Calculated properties

At the DFT-r2SCAN level, monoclinic AuCoS<sub>2</sub>(010) in P2/c, no. 13 (16.6 Å thin film) shows a surface energy of 0.71 J/m².

According to DFT-r2SCAN, tetragonal In<sub>2</sub>GeSTe<sub>2</sub>(110) in I4mm, no. 107 (8.9 Å thin film) (remark: doubtful: the cell's symmetry or starting geometry may have kept it from a lower structure) has a work function φ of 4.35 eV.

According to DFT-r2SCAN, a neutral vacant Pt site (Va<sub>Pt</sub>) (site 3 of 5) in tetragonal MoCoPt<sub>14</sub> in P4/mmm, no. 123 (32-atom host supercell) has a mean radial displacement of the defect's first coordination shell (positive outward) of -0.041 Å and a maximum change in position of a host atom of 0.084 Å.

According to DFT-PBEsol, tetragonal MgZn<sub>4</sub>Se<sub>5</sub> in I-4, no. 82 has a lowest zone-center optical phonon frequency (negative if imaginary) of 72.22 1/cm.

According to DFT-HSE06, the (11-20) surface of MgLu2TiO6 in R-3 (5.4 Å film) has a surface energy of 1.08 J/m².

At the HISS level, cubic MnFeNiGa in F-43m, no. 216 shows a calculated electronic band gap of 0.00 eV.

In experiments on LaScO3 (Pnma), the band gap is 6.0 eV (onset of optical conductivity). At the r²SCAN50 level, orthorhombic LaScO3 in Pnma shows a calculated largest gap near E<sub>F</sub> of 9.557 eV and a calculated ε(lowest unoccupied) − ε(highest occupied) of 9.557 eV.

At the rev-vdW-DF2 level, Cd replacing Nb (Cd<sub>Nb</sub>) (5-fold site) in tetragonal Ba<sub>2</sub>Nb<sub>5</sub>O<sub>9</sub> in P4/mmm, no. 123 (1/10 substitution) (remark: doubtful: it includes the strain energy of another functional's geometry) shows an energy of substitution of 2.95 eV.

At the DFT-r2SCAN level, O replacing N (O<sub>N</sub>) (site 2 of 4) in trigonal Ta<sub>3</sub>Nb<sub>4</sub>C<sub>3</sub>N<sub>4</sub> in P3m1, no. 156 (25% O doping) shows a lattice parameter a of 2.986 Å, a c-axis length of 20.20 Å, an average distance from the impurity site to the 6 nearest atoms of 2.302 Å and a relative change in mean atomic volume of 0.307 %.

According to DFT-HSE06, a neutral vacant K site (Va<sub>K</sub>) (14-fold site) in rhombohedral K<sub>3</sub>Cu<sub>3</sub>P<sub>2</sub> in R-3m, no. 166 (32-site supercell, all Δμ = 0 relative to the elemental phases) (remark: doubtful: it includes the strain energy of another functional's geometry) has a defect formation enthalpy ΔH<sub>f</sub> of 2.01 eV.

At the MS1 level, tetragonal NbNi<sub>2</sub> in I4/mmm, no. 139 shows a DOS within ~0.2 eV of E<sub>F</sub> of 0.491 states/eV per atom and a mean Fermi velocity ⟨v<sub>F</sub>⟩ of 3.887 10⁵ m/s.

According to DFT (LDA), orthorhombic K<sub>2</sub>PdS<sub>2</sub>(010) in Cmc2<sub>1</sub>, no. 36 (5.7 Å thin film) has an electron affinity χ of 2.09 eV.

At the TM level, tetragonal ThAsS(100) in P4/nmm, no. 129 (7.9 Å thin film) shows an E<sub>vac</sub> − E<sub>VBM</sub> of 4.44 eV.

According to TASK, Fe replacing Ga (Fe<sub>Ga</sub>) (site 3 of 8) in monoclinic Ga<sub>8</sub>As<sub>7</sub>Sb in Pm, no. 6 (1/16 substitution) has a net spin magnetic moment per cell of 5 Bohr magnetons and a maximum site-projected spin moment of 3.687 Bohr magnetons.

At the vdW-DF2 level, Ir replacing Ru (Ir<sub>Ru</sub>) (next to 7 Al and 1 Mo) in orthorhombic MoRu<sub>6</sub>Al<sub>5</sub> in Immm, no. 71 (1/12 substitution) shows a DOS within ~0.4 eV of E<sub>F</sub> of 0.446 states/eV per atom.

At the DFT-r2SCAN level, orthorhombic In<sub>4</sub>GaP<sub>4</sub>As in Imm2, no. 44 shows a calculated electronic band gap of 0.88 eV.

Experiment gives bulk Ti3Ta (phase not stated) a band gap of 0 eV (a metal, no gap). According to DFT-r2SCAN, orthorhombic Ti<sub>3</sub>Ta(100) in Imm2, no. 44 (7.0 Å thin film) has a calculated electronic band gap of 0.00 eV.

At the MEAM (force field) level, tetragonal Co<sub>4</sub>Cu(110) in I4/m, no. 87 (11.7 Å thin film) shows a surface energy of 2.16 J/m².

According to DFT-HSE06, a (10-10) film of Sc<sub>3</sub>RhNi<sub>2</sub>Sn<sub>3</sub> (~13 Å thick, indexed on the ordered crystal's axes, outermost Sc replaced by Ti) (remark: doubtful) has a work function φ of 4.07 eV.

At the DFT-PBEsol level, rhombohedral Y<sub>2</sub>CrFe in R3m, no. 160 shows a DOS within ~0.4 eV of E<sub>F</sub> of 1.161 states/eV per atom.

According to DFT-r2SCAN, a neutral N interstitial in MgRh4Ge6 in I-42m (33-atom cell) has a DOS within ~0.4 eV of E<sub>F</sub> of 0.212 states/eV per atom.

According to DFT-PBEsol, the (100) surface of Ag2AuVS4 in I-42m (13.8 Å film) has a nearest-neighbor distance averaged over all atoms of 2.265 Å, a distance between the top and bottom atomic planes of the slab of 14.08 Å and a closest atom–atom distance of 2.104 Å.

At the DFT-r2SCAN level, tetragonal Mn<sub>3</sub>Ni(100) in I4/mmm, no. 139 (3.5 Å thin film) shows a net magnetic moment μ of 3.30 μ_B/atom.

At the DFT-PBEsol level, Cu replacing Mn (Cu<sub>Mn</sub>) in orthorhombic Rb<sub>2</sub>MnSe<sub>2</sub> in Ibam, no. 72 (1/6 substitution) (remark: not the ground state) shows a net spin magnetic moment per cell of 24 Bohr magnetons and a maximum site-projected spin moment of 4.192 Bohr magnetons.